DFT results

Compound, Space group, System, Method, Remark, Calculated band gap [eV], expt.
aluminum boride AlB2, P6/mmm, uniaxially strained by -1% along [1-100], HSE06, -, 0.00, -
HfZrCo4 intermetallic, P-3m1, -, HISS, doubtful: the cell isn't fully relaxed, 0.00, -
C2N2S2Se, Pnma, at 1.5 GPa, rVV10, -, 1.72, -
TaRu intermetallic, P4/mmm, at a pressure of 4 GPa, PBEsol, -, 0.00, -
C10HgMn2O10, P-1, at a pressure of 4.5 GPa, r²SCAN+rVV10, -, 3.15, -
AlGaNb2O8, Cm, -, evGW@r²SCAN, -, 6.28, -
strontium zirconium iron germanide SrZrFe4Ge4, C2/m, -, SCAN, -, 0.00, -
A15 V3Pt, Pm-3n, (001)-plane biaxial strain: +2%, HSE06, -, 0.00, "unstrained V3Pt (Pm-3n): band gap = 0 eV (a metal, no gap)"
MgCu2SiS4, Pmn2_1, "under biaxial strain of +1% in the (001) plane, other dimensions fixed", r²SCAN0, -, 3.99, "unstrained MgCu2SiS4 (Pmn21): band gap = 3.2 eV (powder, UV/Vis/NIR diffuse reflectance)"
nickel silver manganese oxide NiAg2Mn2O6, R3, at a pressure of 6 GPa, GW (G0W0@HSE06), -, 3.47, -
calcium manganese selenide Ca2MnSe3, Cmcm, ferromagnetic order, evGW@r²SCAN, -, 3.45, -
Sn2TeS6, P-31m, -, r²SCAN, -, 0.97, -
HfGeSeTe3, Cmc2_1, -, rev-vdW-DF2, -, 0.35, -
FeGe2F6, P-1, -, optPBE-vdW, -, 0.29, -
NbW3Se5Te3, P3m1, -, HSE06+D3(BJ), -, 0.00, -
B4P3As, Amm2, fixed B4P3Sb cell, HSE06, -, 1.91, -
Rh7Zn intermetallic, Fm-3m, -, HSE06, -, 0.00, -
V3Se4Te2, P3m1, -, PBEsol+DMFT, -, 0.00, -
Ga3Al3P4N2, P3m1, (11-20)-plane biaxial strain: -3.6%, HSE06, -, 0.62, -
Pt, R-3m, "under biaxial strain of +2% in the (0001) plane, other dimensions fixed", r²SCAN, -, 0.00, "unstrained Pt (Fm-3m): band gap = 0 eV (a metal, no gap)"
Cs4MgCdSn2 intermetallic, Cm, -, HSE06, -, 0.72, -
Pb2ZrO2Se2, I4/mmm, uniaxially strained by +2% along [110], SOGGA, -, 0.97, -
Y3Ga2SiGe, Cm, -, r²SCAN+SOC, -, 0.00, -
Cu2HgSnS4, Aem2, -, HSE06, -, 0.00, "Cu2HgSnS4 (I-42m): band gap = 0.83 eV (powder, UV/Vis/NIR diffuse reflectance)"
Mo2O2ICl7, P1, -, TPSSh, -, 1.19, -
chalcopyrite CdSiAs2, I-42d, uniaxially strained by -2% along [001], HSE06, -, 1.47, "unstrained CdSiAs2 (chalcopyrite, I-42d): band gap = 1.55 eV (at Γ)"
Y3ScGeBiSe2, Pm, -, optB88-vdW, -, 0.00, -
Al3SbO7, R3m, on the lattice of Al3PO7, evGW@r²SCAN, -, 4.90, -
beta-KrF2, P4_2/mnm, -, HSE06+D3(BJ), -, 4.87, -
Co2In3, P-3m1, -, rMS-RPBEl, -, 0.00, -
MnPdGa2 intermetallic, P4/mmm, -, PBEsol+DMFT, not the ground state, 0.00, -
Na2SnS2Te, Imm2, -, PBEsol0, -, 3.05, -